Calculated properties

Task: estimate the MS-PBEl result for BaLaMnO₄ in I4mm.
Answer: net magnetic moment 0.57 μB per atom

Q: What does HSE06 give for RhAgP₂O₈ in C2/m (+2% biaxial strain in the (001) plane)?
A: The net magnetic moment is 0.00 μB per atom.

Q: What does PBEsol give for Ba2OsCoO6 in Fm-3m (remark: not the ground state; doubtful)?
A: The Young's modulus (Hill average) is 158.1 GPa.

In the lab, MoCo3 (P63/mmc) shows a volume of 11.69 Å³/atom (diffraction).
Q: What does PBEsol give for D019 MoCo₃?
A: The volume is 11.1 Å³ per atom.

Q: What does PBEsol give for FrCsNaSb in P3̄m1?
A: The elastic constant C33 is 11.50 GPa, the elastic constant C44 is 8.29 GPa, the Poisson's ratio (Hill average) is 0.244, the longitudinal speed of sound in a polycrystal is 2.096 km/s, the transverse speed of sound in a polycrystal is 1.220 km/s and the elastic Debye temperature is 113.3 K.

Task: estimate the G0W0+BSE result for LaAlP2O6 in R-3m (at 10 GPa) (remark: doubtful).
Answer: binding energy of the lowest direct exciton 1.218 eV, energy of the lowest bright exciton 4.654 eV and refractive index at 589 nm with excitons 2.089

As measured, C18H10Cl2O2S2 (P-1) has a = 3.861, b = 8.825, c = 11.232 Å (single crystal, 130 K, single-crystal X-ray diffraction, on the paper's own axes).
Q: What does r²SCAN+D3(BJ) give for C₁₈H₁₀Cl₂O₂S₂ in P1̄ (-2.4% uniaxial strain along [100])?
A: The lattice constant a is 3.734 Å, the lattice constant b is 8.789 Å, the lattice constant c is 11.29 Å, the density is 1.772 g/cm³, the mean distance to the nearest neighbour is 1.266 Å and the shortest distance from H to its first shell of neighbours is 1.080 Å.

Q: What does r²SCAN+D3(BJ) give for CdAl2SnO6 in P-3m1 (-2% biaxial strain in the (0001) plane)?
A: The volume is 11.5 Å³ per atom.

Q: What does r2SCAN give for Y₃Tl in Pm3̄m?
A: The lattice constant a is 4.857 Å, the density is 6.826 g/cm³, the mean distance to the nearest neighbour is 3.435 Å, the shortest distance from Y to its first shell of neighbours is 3.435 Å and the longest distance from Y to its first shell of neighbours is 3.435 Å.

Q: What does SevenNet-0 (machine-learned potential) give for V₃CdN₂ in P6₃/mmc?
A: The formation energy is -0.72 eV per atom.

As measured, SiO2 (amorphous) has an electron mass of 0.5 m_e (film, tunnelling effective mass, thermally grown thin oxide, Fowler-Nordheim tunnelling).
Q: What does TPSS give for α-cristobalite silicon dioxide (+2.25% shear strain between [001] and [100])?
A: The mean electron effective mass is 0.57 electron masses.

Task: estimate the r²SCAN+D3(BJ)-ATM result for C14H22CuN4 in P-1 (at 0.5 GPa) (remark: doubtful: the cell isn't fully relaxed).
Answer: mean electron effective mass 4.77 electron masses